DFT results

K2Mo6N9 in No. 189 was studied in DFT-r2SCAN, where its volume per atom equals 12 Å3/atom.

Re7CN2 in No. 38 was studied in DFT-r2SCAN, where its volume per atom equals 12 Å3/atom.

ZnCrO4 in No. 82 was studied in DFT-r2SCAN, where its volume per atom equals 19 Å3/atom.

HfTa3Ge2C3 in No. 156 was studied in r2SCAN+rVV10, where its volume per atom equals 13 Å3/atom.

Within r2SCAN+rVV10, Sc3SbS6 in No. 12 is found to have a volume per atom of 22 Å3/atom.

Within DFT-PBEsol, Cd3Ga3SbSi2O14 in P321 is found to have a volume per atom of 12 Å3/atom.

Within DFT-r2SCAN, Mg19TiO20 in No. 65 is found to have a volume per atom of 9 Å3/atom.

MnIrAl2 in No. 139 was studied in DFT-r2SCAN, where its volume per atom equals 14 Å3/atom.

Within DFT-r2SCAN, Ba(O2)4 in No. 87 is found to have a volume per atom of 17 Å3/atom.

MnFeSi2As2 in No. 12 was studied in DFT-r2SCAN, where its volume per atom equals 16 Å3/atom.

Within r2SCAN+rVV10, TiVO4 in No. 25 is found to have a volume per atom of 11 Å3/atom.

As measured, Zn2V2O7 (C2/m) has a volume of 12.71 Å³/atom (diffraction). Within DFT-r2SCAN, Zn2V2O7 in P21/c is found to have a volume per atom of 12 Å3/atom.

TlAl7P8S32 in No. 82 was studied in HSE06+D3, where its volume per atom equals 21 Å3/atom.

Sr4YCuFe3O11 in No. 107 was studied in DFT-r2SCAN, where its volume per atom equals 13 Å3/atom.

CdAl in P-3m1 was studied in r2SCAN+rVV10, where its volume per atom equals 19 Å3/atom.

CsCuThSeS2 in No. 63 was studied in DFT-r2SCAN, where its volume per atom equals 30 Å3/atom.

Mg2Te3O8 in No. 15 was studied in DFT-r2SCAN, where its volume per atom equals 15 Å3/atom.

ZnBe2Te3 in No. 9 was studied in DFT-HSE06, where its volume per atom equals 24 Å3/atom.

Within DFT-r2SCAN, Ta3O2 in No. 123 is found to have a volume per atom of 14 Å3/atom.

Bi2O(SeO3)2 in No. 2 was studied in HSE06+D3, where its volume per atom equals 15 Å3/atom.

Within DFT-r2SCAN, ordered InAs0.6P0.4 in No. 44 is found to have a volume per atom of 27 Å3/atom.

Within DFT-r2SCAN, Sr4Nb4O13(O2) in No. 4 (treated as non-magnetic) is found to have a volume per atom of 14 Å3/atom.

As measured, MnGeO3 (Pbca) has a volume of 12.07 Å³/atom (diffraction). Within r2SCAN+U, ilmenite-type MnGeO3 in No. 148 is found to have a volume per atom of 10 Å3/atom.

Within DFT-r2SCAN, Ca2Al2Ge2Te in No. 166 is found to have a volume per atom of 25 Å3/atom.